- anatase-type ZrO2, -3% biaxial strain in the (110) plane, other dimensions held: GW (G₀W₀@PBE) computed smallest valence-to-conduction band gap at the same k-point 5.948 eV [measured: unstrained ZrO2 (monoclinic, P21/c): smallest direct gap = 5.3 eV (electron energy loss spectroscopy)]
- C2 Ge1 Ta1 (space group No. 186): PET-MAD-S 1.6 (machine-learned potential) E_f 0.25 eV per atom
- Ag1 Ni1 Ru2 (space group No. 166): PET-OMat-S (machine-learned potential) modulus of rigidity (Hill average) 84.74 GPa, Hill Young's modulus EH 222.3 GPa, elastic stiffness constant C11 367.7 GPa, elastic stiffness constant C12 158.1 GPa, elastic stiffness constant C13 106.7 GPa, elastic stiffness constant C33 308.9 GPa
- zincblende SnSb: PBE mass density 4.836 g cm⁻³, average nearest-neighbor distance 2.993 Å, length of lattice vector a 6.912 Å, minimum pair distance r_min around Sn sites 2.993 Å [measured: SnSb (phase not stated): density = 6.94 g/cm³]
- Cu2 Hg2 N1 (space group No. 123): PBE E_f 0.43 eV per atom
- Ag1 Al1 (space group No. 187), +1.6% biaxial strain in the (0001) plane: LDA ε⊥ (normal to the (0001) plane) -1.544 %
- Co1 Ni1 Si2 (space group No. 26), at 12 GPa: r2SCAN mean atomic volume 11.0 Å³/atom
- Al2PAs (space group P3m1): PBEsol Debye temperature from elastic constants 434.7 K
- ordered In0.5Al0.5N (space group No. 156): HSE06@PBE computed energy gap 2.06 eV [measured: In0.5Al0.5N (alloy, wurtzite, P63mc): optical gap = 2.56 eV (film, sputtered on sapphire, degenerate n-type 10^20-10^21 cm-3, Burstein-Moss shifted)]
- GdCl3 (space group P63/m), -1% uniaxial strain along [0001]: PBEsol mean atomic volume 23.5 Å³/atom [measured: unstrained GdCl3 (P63/m): volume = 24.09 Å³/atom (diffraction)]
- 1T-PtS2: rev-vdW-DF2 computed smallest valence-to-conduction band gap at the same k-point 0.672 eV
- fcc Cu: optB88-vdW mean atomic volume 11.8 Å³/atom [measured: volume = 11.60 Å³/atom (diffraction)]